Calculated properties

crystal	space group	case	experiment	method	remark	result
monoclinic Pb4Zn2SeTe5	Pm, No. 6	-	-	DFT (PBE)	-	unit-cell parameter a 7.780 Å; lattice parameter b 4.461 Å; lattice constant c 12.33 Å; theoretical density 6.706 g/cm3; mean nearest-neighbour (NN) spacing 2.849 Å; conventional unit cell angle β 104.0 °
MnFe2PdNi8	P4mm	+1.5% uniaxial strain along [001]	-	DFT (PBE)	-	density of electronic states g(E) within roughly 0.4 eV on either side of the Fermi level 0.866 states/eV per atom; spin polarization near EF -43.36 %; largest local spin magnetic moment μ_spin 3.365 μ_B; E_strained − E_unstrained 1.214 meV atom⁻¹; uniaxial stress (tension positive) 2.280 GPa
trigonal YF3	P-3m1, No. 164	at a pressure of 12 GPa	YF3 (Pnma) at ambient pressure: volume = 11.96 Å³/atom (diffraction)	AM05	-	atomic volume 13.0 Å³ per atom
CsRbSbTlCl6	F-43m	-	-	DFT (PBEsol)	-	theoretical density 3.647 g/cm3; mean nearest-neighbour (NN) spacing 2.920 Å; unit-cell parameter a 11.13 Å; average distance from the Sb site to its 6 nearest neighbors 2.626 Å
orthorhombic TiSi2O6	C222, No. 21	-	-	PBE0	-	theoretical electronic band gap 6.58 eV
CdMg2ZnTe4	P-42m	-	-	HSE06@PBE	-	theoretical minimum direct band gap 2.350 eV
trigonal AsAlB2N4	P3m1, No. 156	-	-	MACE-MPA-0 (machine-learned potential)	doubtful: it includes the strain energy of another functional's geometry	formation energy -0.29 eV per atom
trigonal GaAl2P3	P3m1, No. 156	-2.4% (0001) biaxial strain	-	GW (G0W0@PBE)	-	theoretical electronic band gap 1.96 eV
Mn2FeTe3	R-3c	-	-	PET-OMat-S (machine-learned potential)	-	bulk modulus K 33 GPa
tetragonal Hf2Si2PCl	P4mm, No. 99	-	-	DFT (PBE)	-	theoretical electronic band gap 0.00 eV
monoclinic IrCo2	C2/c, No. 15	(001) biaxial strain, ε∥ = -2.25%, ε⊥ = 0	-	DFT (PBE)	doubtful	density of electronic states g(E) within roughly 0.2 eV on either side of the Fermi level 1.432 states/eV per atom; E_strained − E_unstrained 22.80 meV atom⁻¹
rhombohedral ZrVN2	R-3m, No. 166	at a pressure of 2 GPa	-	DFT (PBEsol)	-	density of electronic states g(E) within roughly 0.2 eV on either side of the Fermi level 0.480 states/eV per atom; average vF 4.552 10⁵ m/s